Calculated properties

* FeHO₄Si in Pm: r²SCAN atomic volume 8 Å³ per atom
* Li₃Ni₂O₆Ru in C2: PBE0 atomic volume 9 Å³ per atom
* double perovskite BiF₆NaRb₂: GGA-PBE atomic volume 19 Å³ per atom; vs experiment: volume = 18.24 Å³/atom (diffraction)
* Ca₃P₄Pt₂Zn₂ in P3̄m1: r²SCAN atomic volume 20 Å³ per atom
* LiO₆RuSr₂ in I4/m: GGA-PBE atomic volume 12 Å³ per atom
* Ni₄Sb₄Th₃ in I4̄2m: r²SCAN atomic volume 24 Å³ per atom
* HgPtSc in F4̄3m: r²SCAN atomic volume 22 Å³ per atom
* H₃NiTb in Cmcm: GGA-PBE atomic volume 9 Å³ per atom
* ZnMnO3 in R3c: r²SCAN+U atomic volume 10 Å³ per atom
* F₆FeNa in R3̄: r²SCAN+U atomic volume 13 Å³ per atom
* AsSeU in P4/nmm: r²SCAN+rVV10 atomic volume 23 Å³ per atom; vs experiment: volume = 22.11 Å³/atom (diffraction)
* AcO₆Ra₂Sb in R3̄: HSE atomic volume 17 Å³ per atom